DFT results

Q: What does optB88-vdW give for tetragonal ScAuAg2 in I4/mmm?
A: The calculated band-gap energy is 0.0 eV.

Task: estimate the TASK result for orthorhombic SrY2O4 (strontium yttrium oxide) in Cmcm.
Answer: calculated band-gap energy 4.7 eV
Experimentally, SrY2O4 (Pnma) has a band gap of 6.1 eV (vacuum-ultraviolet reflectance).

Task: estimate the PBEsol0 result for hexagonal NaLiNb2O4 in P-6m2 (2 + 2 superlattice) (remark: doubtful: differences from other cells or methods may come from unequal k-meshes, smearings or other settings).
Answer: calculated band-gap energy 3.1 eV

Task: estimate the TASK result for monoclinic Ga3AlAsSb3 in Cm.
Answer: calculated band-gap energy 0.8 eV

Q: What does PBEsol give for orthorhombic ZnCuGaAl in Cmme?
A: The calculated band-gap energy is 0.0 eV.

Q: What does B3LYP give for cubic CTe2 (carbon ditelluride) in Pa-3?
A: The calculated band-gap energy is 2.3 eV.

Q: What does PBEsol give for LuHfSbO6 in P312?
A: The calculated band-gap energy is 3.1 eV.

Q: What does LC-ωPBE give for CaYPS in R3m?
A: The calculated band-gap energy is 5.6 eV.

Task: estimate the HSE06 result for zinc-blende beryllium sulfide in F-43m (+2% uniaxial strain along [110], other dimensions held).
Answer: calculated band-gap energy 4.1 eV
Experiment gives unstrained BeS (F-43m) a band gap of 5.5 eV.

Q: What does HSE06 give for orthorhombic MgHg2Te3 in Cmc2_1?
A: The calculated band-gap energy is 1.1 eV.

Q: What does vdW-DF-cx give for CoPt2Ni in P-1?
A: The calculated band-gap energy is 0.0 eV.

Q: What does WC give for rutile SnO2 in P42/mnm (+0.75% biaxial strain in the (100) plane)?
A: The calculated band-gap energy is 1.0 eV.
In experiments on unstrained SnO2 (tetragonal, P42/mnm), the band gap is 3.6 eV.

Task: estimate the HSE06 result for monoclinic BeCd2Te3 in Cc.
Answer: calculated band-gap energy 2.2 eV

Q: What does HSEsol give for trigonal NiCuSb2 in P-3m1 (+1% biaxial strain in the (11-20) plane)?
A: The calculated band-gap energy is 0.0 eV.

Q: What does evGW0@PBEsol give for RbCs3KF5 in Cm?
A: The calculated band-gap energy is 9.1 eV.

Q: What does HSE06 give for triclinic HgAl2SeTe3 in P1?
A: The calculated band-gap energy is 2.0 eV.

Task: estimate the evGW@r²SCAN result for MgZnO2 in Cm.
Answer: calculated band-gap energy 4.8 eV
In the lab, Mg0.5Zn0.5O (alloy) shows a band gap of 4.5 eV (film).

Q: What does HISS give for triclinic AgGaCl3Br in P1 (-2% uniaxial strain along [100])?
A: The calculated band-gap energy is 5.4 eV.

Task: estimate the HSE06 result for orthorhombic In2Al3As2Sb3 in Imm2 (on the lattice of In2Ga3As2Sb3).
Answer: calculated band-gap energy 1.2 eV

Task: estimate the HSE06 result for orthorhombic BN (boron nitride) in Fmm2 (+4.5% shear strain between [001] and [100]).
Answer: calculated band-gap energy 4.7 eV
Measurements on unstrained BN (hexagonal, P63/mmc) find a band gap of 6.0 eV (direct).

Task: estimate the HSE06 result for SrCuAgGeSSe3 in P1.
Answer: calculated band-gap energy 1.3 eV

Task: estimate the HSE06 result for trigonal VHfTaC3 in P-3m1.
Answer: calculated band-gap energy 0.0 eV

Q: What does BEEF-vdW give for monoclinic LuO2 in C2/m?
A: The calculated band-gap energy is 3.6 eV.

Task: estimate the HSE06 result for orthorhombic Zr3MoSi2 in Fmm2.
Answer: calculated band-gap energy 0.0 eV

Task: estimate the HISS result for monoclinic CsK2TlCl4 in P2/m (+1.6% biaxial strain in the (001) plane).
Answer: calculated band-gap energy 5.5 eV

Q: What does PBEsol+D3 give for trigonal In2GaAs2Sb in P-3m1 (+3.38% shear strain between [0001] and [1-100])?
A: The calculated band-gap energy is 0.0 eV.

Q: What does WC give for tetragonal FeCu4S4 in I-42m (at 4.5 GPa)?
A: The calculated band-gap energy is 0.0 eV.

Task: estimate the r2SCAN result for ilmenite-type MnNiO3.
Answer: calculated band-gap energy 1.7 eV
In experiments on MnNiO3 (rhombohedral, R-3), the band gap is 2.2 eV (nanostructure, UV-visible absorption).

Task: estimate the HSE06 result for rhombohedral SnGeSi3 in R3m.
Answer: calculated band-gap energy 0.4 eV

Q: What does HSE06 give for tetragonal TiCoPtAl in I-4m2?
A: The calculated band-gap energy is 0.0 eV.

Q: What does r²SCAN+rVV10 give for orthorhombic Mo3Mn3Ir3SiGe2 in Imm2 (remark: doubtful)?
A: The calculated band-gap energy is 0.0 eV.

Q: What does r²SCAN-L give for kotulskite (palladium monotelluride) in P6_3/mmc?
A: The calculated band-gap energy is 0.0 eV.
In experiments on it, the band gap is 0 eV (a metal, no gap).